First-principles data

Formula; Symmetry; Case; experiment; Functional; Remark; Result
Ba2HgCdO4; P4/mmm; -; -; r2SCAN meta-GGA; -; "crystallographic density D_x 6.53 g/cm^3; energy relative to competing phases 108 meV atom⁻¹; energy of cohesion 3.93 eV per atom"
CaFe11O16; C222; -; -; r2SCAN+U; -; magnetization M 1.00 Bohr magnetons per atom
TcP4; P-1; -; -; r2SCAN meta-GGA; -; volume 15.9 A^3/atom
ditellurium bromide; Pmmn; -; Te2Br (phase not stated): formation enthalpy = -48.22 kJ/mol (298.15 K, e.m.f.); r2SCAN meta-GGA; -; heat of formation -0.16 eV per atom
Cs2LiGdI6; P6_3mc; -; -; DFT (PBE); -; heat of formation -1.47 eV per atom
Fe5Br2Cl10; P2/m; -; -; r2SCAN+U+rVV10; -; volume 23.3 A^3/atom
PtSbF8; P-1; -; -; r2SCAN meta-GGA; -; heat of formation -1.92 eV per atom
RbLiBeO2; Pbcm; -; -; r2SCAN+rVV10; -; "crystallographic density D_x 3.11 g/cm^3; energy of cohesion 4.58 eV per atom"
potassium tetrafluoroiodate; I4/mcm; -; -; HSE06 with spin-orbit coupling; -; "E_g (HSE06+SOC) 4.53 eV; HSE06 spin splitting at the valence band maximum 0.000 meV; Rashba parameter at the valence band maximum (HSE06) 0.00 eV Å; conduction-band-edge spin splitting calculated with HSE06 0.000 meV; α_R (CBM, HSE06) 0.00 eV Å; valence-band-edge valley splitting calculated with HSE06 0.000 meV"
Li3MoO3F3; R3; -; -; HSE06 hybrid DFT; -; computed band gap E_g 5.61 eV
ilmenite-type CoMnO3; -; -; saturation moment per atom = 0.144 μB (ilmenite, extrapolated to 0 K and infinite field); r2SCAN+U; -; magnetization M 0.00 Bohr magnetons per atom
Li3Ni4O8; R-3; -; -; r2SCAN+U; -; heat of formation -1.37 eV per atom
Sr2NiIrO6; C2/m; -; -; r2SCAN+U; -; volume 12.2 A^3/atom
IrPt2B2; R-3m; -; -; DFT-LDA; -; "crystallographic density D_x 17.21 g/cm^3; N(E_F) 0.43 per eV per atom"
TiFeCoSn; P4/nmm; -; -; r2SCAN meta-GGA; -; magnetization M 0.03 Bohr magnetons per atom
YScO3; Pnma; -; YScO3 (amorphous): band gap = 6.0 eV (film); r2SCAN meta-GGA; -; computed band gap E_g 5.07 eV
PbFeF7; Cmcm; -; -; r2SCAN+U; -; computed band gap E_g 2.89 eV
FeInBr3; Pnma; -; -; r2SCAN+U+rVV10; -; volume 27.4 A^3/atom
sulvanite copper niobium selenide; P-43m; -; smallest direct gap = 2.45 eV (powder, optical absorption); HSE06 hybrid DFT; -; computed smallest direct gap 2.70 eV
CaNi2Pt; R-3m; -; -; DFT (PBE); -; computed band gap E_g 0.00 eV
thulium orthoferrite; Pnma; -; -; HSE06 hybrid DFT; 4f moments left out; magnetization M 0.00 Bohr magnetons per atom
LiOH·2H2O; Pm; -; -; DFT (PBE); -; volume 8.5 A^3/atom
HfVP; Pnma; ion: V, by: vacancy, directions: 1; -; a learned potential (on structures that it relaxed and DFT didn't); -; diffusion barrier of vanadium vacancies along the easiest route, computed with a machine-learning force field (MLFF) 2.11 eV
CsTlFe2Se4; Cm; -; -; r2SCAN+rVV10; -; magnetization M 0.00 Bohr magnetons per atom